Calculated properties

In2ScAlO6 [P4/mmm, #123] by PW91 => E_f -1.82 eV atom⁻¹
YScSi2O7 [C2/m], C2 order with 67% unlike pairs by DFT-PBE => E_f -3.21 eV atom⁻¹
Hf3Co4Ni2Si6 [Fmmm] by DFT (r2SCAN) (remark: doubtful: it includes the strain energy of another functional's geometry) => E_f -0.73 eV atom⁻¹
NaHZr2O5 [Cm, #8] by r2SCAN+D3(BJ) => E_f -2.87 eV atom⁻¹
Ge2SbGaTe5 [P3m1, #156] by vdW-DF-cx (remark: doubtful: it includes the strain energy of another functional's geometry) => E_f -0.14 eV atom⁻¹
Y2Co3Al9 [Cmcm] by DFT-PBE => E_f -0.56 eV atom⁻¹
SbNbO4 [P4/mmm] by DFT-PBE (remark: doubtful: it includes the strain energy of another functional's geometry) => E_f -1.78 eV atom⁻¹
Mn3Ga [Pm-3n, #223] by DFT-PBEsol => E_f -0.05 eV atom⁻¹
CdSnO2 [P4/nmm, #129] by DFT (LDA) => E_f -1.09 eV atom⁻¹
NbMo2CrN4 [P-3m1] by DFT (LDA) => E_f -1.01 eV atom⁻¹
AlInN2 [Pmma] by rev-vdW-DF2 => E_f -0.24 eV atom⁻¹
NaSnClBr2 [P4/mmm, #123] by DFT-PBE => E_f -1.07 eV atom⁻¹
NbW3Se8 [Pm, #6] by DFT (r2SCAN) (remark: doubtful: it includes the strain energy of another functional's geometry) => E_f -0.58 eV atom⁻¹
Ba2InTaO6 [P4/mmm, #123] by TPSS => E_f -2.69 eV atom⁻¹
LiLaV3O8 [P3] by PBE+U => E_f -2.77 eV atom⁻¹
WMoSe4 [Cc, #9] by r2SCAN+rVV10 (remark: doubtful: it includes the strain energy of another functional's geometry) => E_f -0.67 eV atom⁻¹
In4GaAl2As7 [R3m] by DFT-PBE => E_f -0.30 eV atom⁻¹
Sr2ZrTiO6 [P4/mmm] by DFT-PBE => E_f -3.18 eV atom⁻¹
SnZn2O3 [Cm, #8] by DFT-PBEsol => E_f -1.31 eV atom⁻¹
Ba2BiNbO6 [Fm-3m, #225] by DFT-PBE => E_f -2.44 eV atom⁻¹
Sr2ZrFeO6 [Fm-3m, #225] by DFT-PBE => E_f -2.61 eV atom⁻¹
Cs3LuCl3Br3 [R3m, #160] by DFT-PBEsol => E_f -2.07 eV atom⁻¹
Cd3Hg3S4Se2 [P3m1, #156] by DFT-PBE => E_f -0.39 eV atom⁻¹
NiZnVO4 [Cmcm, #63] by PBE+U => E_f -1.75 eV atom⁻¹
PtNiGe2 [Pmc2_1, #26] by revTPSS (remark: doubtful: it includes the strain energy of another functional's geometry) => E_f -0.44 eV atom⁻¹
MgGeO2 [P4/nmm, #129] by DFT-PBE (remark: doubtful: it includes the strain energy of another functional's geometry) => E_f -1.51 eV atom⁻¹
gamma-Si3N4 by SevenNet-0 (machine-learned potential) => E_f -0.98 eV atom⁻¹ [measured: formation enthalpy = -776 kJ/mol (powder, oxide melt drop solution calorimetry)]
YPt2Sn2 [I4/mmm, #139] by DFT-PBE => E_f -0.62 eV atom⁻¹
Sn3Zn2S5 [I4/mmm, #139] by DFT (LDA) => E_f -0.55 eV atom⁻¹
stannite-type Cu2ZnSnS4 by DFT-PBE => E_f -0.46 eV atom⁻¹ [measured: Cu2ZnSnS4 (I-4): formation enthalpy = -468 kJ/mol (at 298 K, by reaction calorimetry from simple sulphides)]
Ti4Mo4C5 [Cm, #8] by DFT (r2SCAN) => E_f -0.56 eV atom⁻¹
NbWS3Te [P3m1, #156] by r2SCAN+rVV10 (remark: doubtful: it includes the strain energy of another functional's geometry) => E_f -0.88 eV atom⁻¹